Simulation summary

Task: estimate the EAM (force field) result for PtAl7 (Pmmm).
Answer: lowest optical phonon at the zone centre (negative if imaginary) 62.30 cm⁻¹

Q: What does r2SCAN give for rhombohedral Zr2Si3C3Sn2 (R3m, No. 160)?
A: The volume is 17.3 Å³/atom.

Q: What does rSCAN give for rock-salt yttrium monosulfide (remark: without LO-TO splitting)?
A: The top optical phonon is 291 cm-1.

Task: estimate the PBE result for trigonal magnesium bismuthide (remark: doubtful).
Answer: elastic constant C44 14.56 GPa, Poisson's ratio (Hill average) 0.335, longitudinal speed of sound in a polycrystal 3.230 km/s, transverse speed of sound in a polycrystal 1.610 km/s and elastic Debye temperature 175.1 K
When it is measured, the longitudinal speed of sound is 3.12 km/s (polycrystal, resonant ultrasound spectroscopy), the transverse speed of sound is 1.522 km/s (polycrystal, resonant ultrasound spectroscopy) and the Debye temperature is 175 K (single crystal, calorimetric, T^3 term of low-temperature heat capacity).